Calculated properties

r2SCAN+rVV10 gives NaSbSe2 (C2/c) an effective mass of electrons of 0.27 m₀. r2SCAN meta-GGA gives RuCeC2 (Cmcm) a formation energy per atom of -0.31 eV per atom. r2SCAN meta-GGA gives InNaSe2 (R-3m) an atomic volume of 24.1 Å^3/atom. Measurements on it find a volume of 23.79 Å³/atom (diffraction). r2SCAN meta-GGA predicts that YAgSe2 (R3m) has an atomic volume of 26.7 Å^3/atom. r2SCAN meta-GGA gives L12 Al3Mg a mass per unit volume of 2.53 g/cc, an energy above the convex hull of competing phases of 18 meV per atom, a cohesive energy of the solid of 3.11 eV per atom and a DOS at E_F of 0.33 per eV per atom. HSE06+D3 gives ThRhSb (F-43m) an atomic volume of 23.7 Å^3/atom. HSE06 hybrid DFT gives Ba2SbI (R-3m) a theoretical bandgap energy of 1.53 eV. r2SCAN, of the electrons alone, at long wavelengths predicts that double perovskite YBa2SbO6 (Fm-3m) has a refractive index n of 1.990 and a birefringence magnitude of 0.000.